First-principles data

HSE06@PBE run on wurtzite InP [P63mc] finished: theoretical energy gap = 1.13 eV; vs experiment: InP (P63mc): band gap = 1.42 eV (nanostructure, 300 K, photoluminescence)
PET-OMAD-S (machine-learned potential) run on Cd3SeTe2 [P-3m1] finished: ΔEf = -0.32 eV per atom
GW (G₀W₀@PBE) run on h-BN [P63/mmc], started as P63/mmc finished: theoretical minimum vertical band gap = 4.929 eV; vs experiment: BN (hexagonal (layered), P63/mmc): smallest direct gap = 6.42 eV (film, 300 K, photocurrent excitation spectroscopy)
CHGNet 0.3.0 (machine-learned potential) run on PtNiGe2 [P21/c], -1.2% uniaxial strain along [001] (remark: doubtful: it relaxed to a cell whose proportions differ from the given one's by over 8%) finished: average volume per atom = 15.5 Å^3/atom
GGA-PBEsol run on zirconium nitride [P63/mmc], (0001) plane strained biaxially by -1.6% (remark: without LO-TO splitting) finished: ω_max(Γ) = 645 cm⁻¹
GGA-PBEsol run on CoAuInBi [Pmn21], +1.5% shear strain between [001] and [010] finished: density of states within about 0.2 eV of the Fermi energy = 0.613 states/eV per atom, energy difference ΔE with respect to the unstrained lattice = 0.443 meV per atom, tangential stress = 0.484 GPa
GGA-PBEsol run on ZnMgS2 [R3m] finished: incompressibility = 67 GPa
MACE-MPA-0 (machine-learned potential) run on Ti3SrBa2O9 [P3m1] finished: ΔEf = -3.25 eV per atom
DFT-LDA run on antifluorite potassium selenide, (001) plane strained biaxially by -1.5% finished: theoretical energy gap = 1.95 eV
GGA-PBEsol run on Zn4Te2SSe [Amm2] finished: unit-cell parameter a = 4.098 Å, b-axis lattice constant = 8.199 Å, length of lattice vector c = 11.53 Å, ρ_calc = 5.383 g/cm^3, mean nearest-neighbour (NN) spacing = 2.445 Å, shortest Te–X distance (X in the first shell) = 2.578 Å
GGA-PBEsol run on tetragonal hafnia finished: average volume per atom = 10.8 Å^3/atom; vs experiment: HfO2 (P21/c): volume = 11.53 Å³/atom (diffraction)
r²SCAN run on GaIn2N2Sb [Imm2] finished: average volume per atom = 19.0 Å^3/atom
HSE run on platinum disulfide, atomically thin sheet finished: theoretical energy gap = 2.65 eV
DFT-LDA run on Al2Ni3Pt3 [Pmmm] finished: density of states within about 0.2 eV of the Fermi energy = 0.907 states/eV per atom, spin polarization around the Fermi energy = -22.39 %, largest atomic spin magnetic moment = 0.289 Bohr magnetons
GGA-PBEsol run on CdMg3N [Pm-3m] finished: average volume per atom = 16.2 Å^3/atom
GGA-PBE run on Ni3K2SiAs4 [C222] finished: largest atomic spin magnetic moment = 0.000 Bohr magnetons
PET-OMat-S (machine-learned potential) run on silver [Fm-3m] finished: G_Hill = 21.73 GPa, VRH-averaged elastic modulus E = 60.22 GPa, single-crystal elastic constant C11 = 102.5 GPa, single-crystal elastic constant C12 = 80.10 GPa, single-crystal elastic constant C44 = 33.82 GPa; vs experiment: shear modulus = 28 GPa (single crystal), Young's modulus = 82.5 GPa (293 K, isotropic value from measured elastic constants), C11 = 119 GPa (single crystal), C12 = 91.5 GPa (single crystal, 293 K, ultrasonic), C44 = 46.1 GPa (A1, single crystal, 298 K, adiabatic)
SevenNet-0 (machine-learned potential) run on YScAl2N4 [P2/m], -1% biaxial strain in the (001) plane finished: average volume per atom = 10.8 Å^3/atom
GFN1-xTB (tight binding) run on B20 cobalt monosilicide finished: aggregate compressional wave velocity VP = 6.818 km s⁻¹, transverse wave speed cT in a polycrystalline solid = 3.426 km s⁻¹, Debye temperature from elastic wave velocities = 506.8 K; vs experiment: Debye temperature = 625 K (single crystal, from elastic constants, from measured low-temperature elastic constants)
WC run on K3Rb2Cl5 [C2/m], (010) plane strained biaxially by +2.4% finished: hole effective mass mh* harmonically averaged over directions = 1.335 m₀, energy difference ΔE with respect to the unstrained lattice = 3.647 meV per atom, average in-plane stress (tensile positive) = 0.845 GPa
MACE-MPA-0+D3(BJ) (machine-learned potential) run on cadmium sulphide [P63/mmc], +1% uniaxial strain parallel to [11-20] finished: energy difference ΔE with respect to the unstrained lattice = 0.405 meV per atom, tension-positive uniaxial stress = 0.631 GPa
DFT-LDA run on ScSbSeTe2, sheet, +2% biaxial strain in its plane (remark: without LO-TO splitting) finished: ω_max(Γ) = 246 cm⁻¹
HSEsol run on rock-salt lead(II) sulfide finished: theoretical energy gap = 0.64 eV; vs experiment: band gap = 0.4 eV (298 K)
DFT-LDA run on Nb2PbCaO6 [P4/mmm] finished: density of states within about 0.2 eV of the Fermi energy = 0.334 states/eV per atom
r²SCAN run on WAgO3 [Pm-3m] finished: density of states within about 0.2 eV of the Fermi energy = 0.216 states/eV per atom
r²SCAN run on Ti4GeSi7 [C2], +3% uniaxial strain parallel to [001] finished: d_max from Si to its first coordination shell = 3.263 Å, ⟨ε⊥⟩ = -0.362 %
GGA-PBEsol run on cubic Pb2MgTeO6 (remark: doubtful) finished: hole effective mass mh* harmonically averaged over directions = 0.918 m₀
PW91 run on delta-SnAu [P63/mmc] finished: average volume per atom = 24.0 Å^3/atom; vs experiment: volume = 22.35 Å³/atom (diffraction)
MACE-MPA-0 (machine-learned potential) run on Au4LaLiGe4 [P4mm] finished: ΔEf = -0.36 eV per atom
MACE-MPA-0 (machine-learned potential) run on Sn2NiPtHf2 [R3m] finished: single-crystal elastic constant C44 = 62.07 GPa
GFN1-xTB (tight binding) run on 8H-silicon carbide [P63mc], -1.5% uniaxial strain parallel to [0001] finished: average volume per atom = 11.2 Å^3/atom; vs experiment: unstrained SiC (8-layer polytype, P63mc): volume = 10.34 Å³/atom (diffraction)
GGA-PBEsol run on GaInN2 [P-4m2], shear strain of +3.6% between the [110] and [001] directions finished: theoretical minimum vertical band gap = 0.258 eV; vs experiment: In0.5Ga0.5N (alloy, wurtzite, P63mc): band gap = 1.75 eV (film, 295 K, optical absorption)